Ba2NbO6Ti [No. 123] by SevenNet-l3i5 (machine-learned potential) (remark: without LO-TO splitting) => highest zone-center phonon frequency 504 cm-1
TiBr2, sheet, on the lattice of ZrBr2 by WC => calculated smallest direct gap 0.328 eV
C3Sn2 [No. 166] by rev-vdW-DF2 => density of states within about 0.2 eV of the Fermi level 0.244 states/eV per atom
silicon pyrophosphate [No. 176], +1.5% biaxial strain in the (0001) plane by DFT (PBEsol) => energy relative to the unstrained cell 1.741 meV/atom, mean in-plane stress, positive in tension 2.087 GPa
hexagonal nickel selenide [No. 194], -2% biaxial strain in the (11-20) plane by PET-MAD-S 1.6 (machine-learned potential) => energy relative to the unstrained cell 4.641 meV/atom, mean in-plane stress, positive in tension -2.626 GPa
aluminum thiophosphate, free-standing 2D crystal by DFT (PBE) => electron affinity 4.06 eV
C4PbSi3 [No. 156] by DFT-LDA => bulk modulus 192 GPa
CoNbRu2 [No. 123] by rSCAN => density of states within about 0.2 eV of the Fermi level 1.030 states/eV per atom, mean Fermi velocity 4.196 10⁵ m/s
rutile NiF2 [P42/mnm], +1.6% uniaxial strain along [110] by mBJ => net magnetic moment 0.00 μB/atom
CdBr2, sheet, on the lattice of CdCl2 by DFT (r2SCAN) => ionization energy 7.37 eV
tetragonal zirconium dioxide, +1.2% uniaxial strain along [001] by RPBE => volume 12.0 Å³/atom; vs observed: unstrained ZrO2 (P42/nmc): volume = 11.13 Å³/atom (diffraction)
wurtzite GaSb [P63mc] by DFT-LDA => volume 27.6 Å³/atom
ordered In0.5Ga0.5N [No. 156] by GFN1-xTB (tight binding) => lowest optical phonon at the zone centre (negative if imaginary) 78.75 cm⁻¹
BGaNSb [No. 187] by DFT (PBEsol) (remark: doubtful: it includes the strain energy of another functional's geometry) => formation energy 0.56 eV/atom
Cr4CuFeS8 [No. 216] by DFT (PBE) (remark: not the ground state) => net magnetic moment 1.07 μB/atom; vs observed: Fe0.5Cu0.5Cr2S4 (alloy, cation-ordered spinel, F-43m): saturation moment per atom = 0.247 μB (298 K, room temperature, not low-temperature saturation, vibrating sample magnetometer)
CrSe2V [No. 12], -2.4% uniaxial strain along [010] by PET-OMat-S (machine-learned potential) (remark: doubtful: it relaxed to a cell whose proportions differ from the given one's by over 8%) => energy relative to the unstrained cell 3.070 meV/atom, uniaxial stress, positive in tension -2.333 GPa
HfO4Sn [No. 65], -0.5% uniaxial strain along [010] by HSE06@PBE => calculated smallest direct gap 3.921 eV
C2SiTa [No. 186] by DFT (PBE) => density of states within about 0.4 eV of the Fermi level 0.275 states/eV per atom
CoF6Ti [No. 225], -3% biaxial strain in the (001) plane by MACE-MPA-0 (machine-learned potential) (remark: not the ground state) => energy relative to the unstrained cell 19.28 meV/atom, mean in-plane stress, positive in tension -7.376 GPa
CNVW [No. 160] by r²SCAN+rVV10 => density of states within about 0.2 eV of the Fermi level 0.430 states/eV per atom, mean Fermi velocity 4.613 10⁵ m/s
spinel CdIn2Se4 [Fd-3m], +2.4% uniaxial strain along [111] by PET-OMat-S (machine-learned potential) => volume 28.1 Å³/atom
cadmium telluride [No. 194], at 1 GPa by DFT (r2SCAN) => calculated band gap 0.00 eV; vs observed: CdTe (F-43m) at ambient pressure: band gap = 1.47 eV (300 K)
LuTi2S4I [P4/mmm] by DFT (r2SCAN) => density of states within about 0.2 eV of the Fermi level 0.457 states/eV per atom
CO2Pb2 [No. 119] by DFT-LDA (remark: doubtful: it includes the strain energy of another functional's geometry) => formation energy 0.16 eV/atom
rock-salt lithium chloride [No. 225], +1% biaxial strain in the (111) plane by GW (G₀W₀@LDA) => calculated band gap 9.07 eV; vs observed: unstrained LiCl (Fm-3m): band gap = 9.5 eV (approximate, exciton absorption not clearly separated, optical absorption)
bulk Janus 3R-MoSSe by GFN1-xTB (tight binding) (remark: doubtful: it relaxed to a cell whose proportions differ from the given one's by over 8%) => volume 18.8 Å³/atom
V6GeGa [Pm-3] by DFT (PBEsol) => volume 13.2 Å³/atom
BCdNaO3 [No. 15] by DFT (PBEsol) => volume 11.9 Å³/atom
ordered AlP0.75As0.25 [No. 8] by PBEsol+D3 => calculated smallest direct gap 1.580 eV
double perovskite barium indium tantalate by MACE-MPA-0 (machine-learned potential) => volume 14.8 Å³/atom
CaCu5-type lanthanum pentanickel, -1.5% biaxial strain in the (11-20) plane by DFT (PBEsol) => strain normal to the (11-20) plane 1.536 %
ordered Ta0.25Nb0.75N [No. 25], -1% biaxial strain in the (001) plane by DFT (PBE) => density of states within about 0.2 eV of the Fermi level 0.201 states/eV per atom, energy relative to the unstrained cell 4.438 meV/atom, mean in-plane stress, positive in tension -6.706 GPa